Calculated properties

- AlAu₅Mg (P4/mmm, No. 123), neutral missing Mg atom, 28-atom supercell: r²SCAN average outward relaxation of the first-neighbor shell around the defect -0.028 Å, largest host-atom relaxation distance 0.032 Å
- Au₃Sb₂Sn (I4/mmm, No. 139), Ga at the Sn position, on 1 of 5 sublattice sites: HSE average DOS within approximately ±0.4 eV of the Fermi level 0.377 states/eV per atom
- CIn₂OY₆ (Fm3̄m, No. 225), neutral In-on-Y antisite defect, 30-atom supercell: GGA-PBEsol average DOS within approximately ±0.4 eV of the Fermi level 0.440 states/eV per atom
- Mg12PtIn3 (P4/mmm), Cd substituting for In (site 2 of 2), 1 in 6: GGA-PBEsol average DOS within approximately ±0.4 eV of the Fermi level 0.415 states/eV per atom
- ordered Cs₀.₅Rb₀.₅CdP(112̄0) (P3̄m1, No. 164), 4.4 Å thick film: r²SCAN IP 2.4 eV
- La2Rh4InSn3 (P-4m2), neutral Rh vacancy (site 3 of 3), 30-atom cell, from the pure elements: r²SCAN ΔEf 1.1 eV
- ordered CsNa₁.₅Li₀.₅As (Pm, No. 6), neutral missing Cs atom (site 2 of 2), 32-atom supercell, referenced to the pure elements: PET-OMat-S+D3(BJ) (machine-learned potential) ΔEf 1.4 eV
- monoclinic Cu₂S₃Si (Cc, No. 9), Cr at the Cu position (site 1 of 2), Cr doping level: 8.33%: TPSSh calculated max. energy gap near EF 1.224 eV, calculated HOMO-LUMO energy gap ΔEHL 1.224 eV, cell spin magnetic moment 5 Bohr magnetons, largest atomic spin magnetic moment 4.079 Bohr magnetons [measured: undoped Cu2S3Si (Cc): band gap = 2.56 eV (powder)]
- chalcopyrite As₂CdSi, Ga at the Cd position, on 1 of 10 sublattice sites: GGA-PBEsol substitution energy E_sub 0.6 eV
- Ge₂NiY (Cmcm, No. 63): r²SCAN average DOS within approximately ±0.2 eV of the Fermi level 0.376 states/eV per atom
- LaIrZn (Pnma), (001) surface, 12.3 Å film: r2SCAN+SOC workfunction 2.5 eV
- Ga₂In₅Sb₇ (F222, No. 22): v2-sregTM average DOS within approximately ±0.4 eV of the Fermi level 0.423 states/eV per atom
- Ba₂LaO₆Ta (R3̄, No. 148), Sc at the Ta position, on 1 of 4 sublattice sites: r2SCAN0 calculated max. energy gap near EF 4.609 eV, calculated HOMO-LUMO energy gap ΔEHL 0.000 eV, cell spin magnetic moment 2 Bohr magnetons, largest atomic spin magnetic moment 0.346 Bohr magnetons
- hcp Co(0001) (P6₃/mmc, No. 194), 6.0 Å thick film: PBEsol+DMFT maximum long-time d-shell magnetic moment in the paramagnetic phase 0.972 Bohr magnetons, maximum short-time (τ = 0) d-shell moment 1.680 Bohr magnetons, quasiparticle mass enhancement factor m*/mb 2.537
- L12 GeNi₃: DFT-LDA average DOS within approximately ±0.4 eV of the Fermi level 0.687 states/eV per atom
- GeMoSi(110) (P4/mmm, No. 123), 4.6 Å thick film: r²SCAN average distance from each atom to its closest neighbor 2.551 Å, vertical distance between the film's topmost and bottommost nuclei 2.825 Å, minimum atomic pair distance r_min 2.487 Å